Computed values

crystal  space group  functional  remark  result  experimental value
orthorhombic BiRhPu  Pnma  r2SCAN+rVV10  -  largest atomic moment 4.83 μB; magnetisation 0.00 T; size of the spin polarisation at Fermi level 0.00 %; lead of parallel spins over the best other order -56 meV per magnetic atom  -
triclinic Mo$_{12}$Sc$_7$AuO$_{48}$  P1  DFT (r2SCAN)  the magnetic order is undecided  largest atomic moment 0.90 μB; magnetisation 0.02 T; lead of parallel spins over the best other order 0.0 meV per magnetic atom  -
orthorhombic MnK$_2$P$_2$  Ibam  DFT (r2SCAN)  the magnetic order is undecided  largest atomic moment 3.06 μB; magnetisation 0.25 T; size of the spin polarisation at Fermi level 99 %; lead of parallel spins over the best other order 3 meV per magnetic atom  -
orthorhombic NiMn$_3$  Pmm2  DFT (r2SCAN)  the magnetic order is undecided  largest atomic moment 3.63 μB; magnetisation 0.00 T; size of the spin polarisation at Fermi level 0.00 %; lead of parallel spins over the best other order -185 meV per magnetic atom  -
Nb6Pd7  R-3m  DFT (r2SCAN)  the magnetic order is undecided  largest atomic moment 0.75 μB; magnetisation 0.12 T; size of the spin polarisation at Fermi level 13 %; lead of parallel spins over the best other order 2 meV per magnetic atom  -
monoclinic V$_2$CoSe$_4$  C2/m  DFT (r2SCAN)  the magnetic order is undecided  largest atomic moment 2.27 μB; magnetisation 0.00 T; lead of parallel spins over the best other order -11 meV per magnetic atom  -
rhombohedral Re$_2$CoBa$_4$O$_{12}$  R$\bar{3}$m  DFT (r2SCAN)  the magnetic order is undecided  largest atomic moment 2.63 μB; magnetisation 0.13 T; lead of parallel spins over the best other order 0.0 meV per magnetic atom  saturation moment per atom = 0.08421 μB (powder, 1.8 K, SQUID saturation magnetization)
Al2VO4  Imma  r2SCAN+U  -  largest atomic moment 2.13 μB; magnetisation 0.00 T; lead of parallel spins over the best other order -229 meV per magnetic atom  -
Ca2NiOsO6  P21/c  DFT (r2SCAN)  -  largest atomic moment 1.58 μB; magnetisation 0.00 T; size of the spin polarisation at Fermi level 100 %; lead of parallel spins over the best other order -60 meV per magnetic atom  saturation moment per atom = 0.048 μB (powder, 5 K, SQUID hysteresis loop to 5 T)
monoclinic Ir$_2$CoTe$_6$  C2/m  DFT (r2SCAN)  the magnetic order is undecided  largest atomic moment 0.90 μB; magnetisation 0.03 T; size of the spin polarisation at Fermi level 13 %; lead of parallel spins over the best other order 1 meV per magnetic atom  -
Sc24CrSe24S23  P1  DFT (r2SCAN)  the magnetic order is undecided  largest atomic moment 3.30 μB; magnetisation 0.03 T; size of the spin polarisation at Fermi level 5 %; lead of parallel spins over the best other order 0.0 meV per magnetic atom  -
rhombohedral NiV$_{12}$  R$\bar{3}$m  DFT (r2SCAN)  the magnetic order is undecided  largest atomic moment 1.07 μB; magnetisation 0.08 T; size of the spin polarisation at Fermi level 19 %  -
triclinic Re$_2$Fe$_2$Ca$_3$O$_{12}$  P1  DFT (r2SCAN)  -  largest atomic moment 3.71 μB; magnetisation 0.42 T; size of the spin polarisation at Fermi level 100 %; lead of parallel spins over the best other order 16 meV per magnetic atom  -
Er2Ni21B6  Fm-3m  DFT (r2SCAN)  4f moments left out  largest atomic moment 0.41 μB; magnetisation 0.04 T; size of the spin polarisation at Fermi level 12 %; lead of parallel spins over the best other order 5 meV per magnetic atom  -
tetragonal SnRu$_2$U$_2$  P4/mbm  DFT (r2SCAN)  -  largest atomic moment 1.65 μB; magnetisation 0.38 T; size of the spin polarisation at Fermi level 48 %; lead of parallel spins over the best other order 34 meV per magnetic atom  -
tetragonal Al$_2$RhFe  P4/mmm  DFT (r2SCAN)  -  largest atomic moment 2.21 μB; magnetisation 0.00 T; size of the spin polarisation at Fermi level 0.00 %; lead of parallel spins over the best other order -47 meV per magnetic atom  -